Computed values

Within r2SCAN+SOC, a Mg5La4Y(110) slab [#123] (slab thickness = 11.0 Å) (remark: doubtful) is found to have a density of states within about 0.2 eV of the Fermi energy of 1.133 states/eV per atom.
Within PBEsol, Nb substituting for Hf in HfZrTi2N4 [R-3m] (1 in 4) is found to have a density of states within about 0.4 eV of the Fermi energy of 0.377 states/eV per atom.
A neutral vacancy on the gold sublattice in TiAuAl2 [#123] (simulation box of 32 atoms) was studied in r2SCAN+SOC, where its density of states within about 0.4 eV of the Fermi energy equals 0.507 states/eV per atom.
A neutral vacancy on the ruthenium sublattice in Ba3Ru2BiO9 [#164] (simulation box of 30 atoms) was studied in HSEsol, where its density of states within about 0.4 eV of the Fermi energy equals 0.385 states/eV per atom.
A neutral Cu-on-Al antisite (8-fold site) in SrCu2Al3 [Cmcm] (24-atom cell, from the pure elements) was studied in PBEsol, where its defect formation enthalpy ΔH_f equals 0.4 eV.
zinc metatitanate [#2] was studied in HSE06, where its theoretical band gap equals 5.1 eV. In the lab, ZnTiO3 (R-3) shows a band gap of 3.06 eV.
Within r2SCAN+SOC, tungsten substituting for hafnium in Hf2AsP [#166] (sublattice concentration 1/32) (remark: doubtful: it includes the strain energy of another functional's geometry) is found to have a substitution energy E_sub of 3.1 eV.
Within HLE16, Sc2CrH6 [#225] is found to have a theoretical lowest direct band-gap energy E_dir of 0.609 eV.
Within PET-OMAD-S (machine-learned potential), CaLaZnIn [#216] is found to have a volume of 27 Å3/atom.
Boron substituting for silicon (site 4 of 4) in PtSi4P4 [#1] (sublattice concentration 1/16) was studied in PBEsol, where its substitution energy E_sub equals 0.5 eV.
Within HSE12s, In2Al2AsSb3 [P1] is found to have a theoretical band gap of 0.8 eV.
A neutral vacancy on the oxygen sublattice (3-fold site) in K3CaHP2O8 [#12] (30-atom cell, μ_i = μ_i(pure element)) was studied in r2SCAN+D4, where its defect formation enthalpy ΔH_f equals 5.1 eV.
A (100)-oriented slab of Zr2ZnAl (t_film ≈ 11 Å, surface ∥ parent {110}_tet, Tl replacing the outermost Al) was studied in HSE12s, where its electron work function equals 4.0 eV.
Na2Li2IrO4 [#12] was studied in MACE-MPA-0 (machine-learned potential) (remark: without LO-TO splitting), where its ω_max(Γ) equals 556 1/cm.
A two-dimensional structure of InSbSSe2 [#156] (2 layers thick) was studied in LDA, where its harmonic mean of the directional hole effective masses equals 0.420 m_0.
an IrCo2Pt(100) slab [#129] (slab thickness = 3.7 Å) was studied in PBEsol+DMFT, where its largest long-lived d-shell local moment in the paramagnetic state equals 1.418 μ_B, its instantaneous d-shell moment (maximum over sites) equals 1.836 μ_B and its mass enhancement m*/m equals 2.716.
Within r2SCAN, a neutral vacancy on the carbon sublattice (site 2 of 2) in Ti5NbC2N4 [#156] (48-atom cell, μ_i = μ_i(pure element)) is found to have a defect formation enthalpy ΔH_f of 1.3 eV.
an IrCo2(11-20) slab [#187] (slab thickness = 5.2 Å) was studied in HISS (remark: not the ground state; doubtful: the run may have ended in a false, metastable or unconverged electronic or spin state), where its magnetization M equals 1.7 Bohr magnetons per atom.
Hf5Zr3N4 [#8] was studied in r2SCAN+SOC, where its density of states within about 0.4 eV of the Fermi energy equals 0.625 states/eV per atom.
Y2Ni2Ga [#71] was studied in HSE06, where its density of states within about 0.4 eV of the Fermi energy equals 0.508 states/eV per atom.
Within HSEsol, Rh [Fm-3m] is found to have a density of states within about 0.4 eV of the Fermi energy of 0.929 states/eV per atom.
Platinum substituting for palladium in Ti6PdAu [#200] (sublattice concentration 1/4) was studied in TM, where its density of states within about 0.4 eV of the Fermi energy equals 1.212 states/eV per atom.
Within PET-OMat-S (machine-learned potential), Fe4PtNi3 [#160] is found to have a second-order elastic constant C44 of 46.70 GPa, a Poisson's ratio (Hill) of 0.346, a longitudinal wave speed c_L in a polycrystal of 5.205 km/s, a polycrystalline transverse sound velocity of 2.523 km/s and a Debye temperature derived from elastic moduli of 370.8 K.
Within PBEsol, Ba4Ca8Al3Pb [#8] is found to have a density of states within about 0.4 eV of the Fermi energy of 0.952 states/eV per atom and an alloy formation enthalpy from the Cmcm parent compounds BaCa2Al and BaCa2Pb of 2.304 meV atom⁻¹.
Within HSE06, a SrSnS2(100) slab [#11] (slab thickness = 8.4 Å) is found to have a theoretical band gap of 2.0 eV.
Within HSE12s, MnAsSe2S2 [P-1] is found to have a magnetization M of 0.4 Bohr magnetons per atom.
Within r2SCAN, a neutral Al-on-Ni antisite (6-fold site) in Ni2CuAl5 [R3m] (32-atom cell) is found to have a density of states within about 0.4 eV of the Fermi energy of 0.426 states/eV per atom.
neptunium monoarsenide [#225] was studied in PBEsol, where its density of states within about 0.2 eV of the Fermi energy equals 3.570 states/eV per atom, its mean Fermi velocity ⟨v_F⟩ equals 0.810 10⁵ m/s, its spin polarisation near the Fermi level equals 92.07 % and its maximum spin magnetic moment on a single atom equals 3.365 μ_B. As measured, it has an ordered moment of 2.5 μB (for Np).
A neutral H interstitial in NaAg2AlF6 [R-3] (30-atom cell, from the pure elements) was studied in PBEsol, where its defect formation enthalpy ΔH_f equals 1.3 eV.
A neutral vacancy on the phosphorus sublattice (next to 4 Ga) in Ga5AlN4P2 [#143] (36-atom cell, μ_i = μ_i(pure element)) was studied in HSE06 (remark: doubtful: it includes the strain energy of another functional's geometry), where its defect formation enthalpy ΔH_f equals 2.7 eV.
Within r2SCAN, a La2Y4Sn3O2(101) slab [#139] (slab thickness = 9.1 Å) is found to have a specific surface energy of 1.0 J m⁻².
a CdZnS2(010) slab [#33] (slab thickness = 11.9 Å) was studied in PET-OMAD-S+D3(BJ) (machine-learned potential), where its specific surface energy equals 0.7 J m⁻².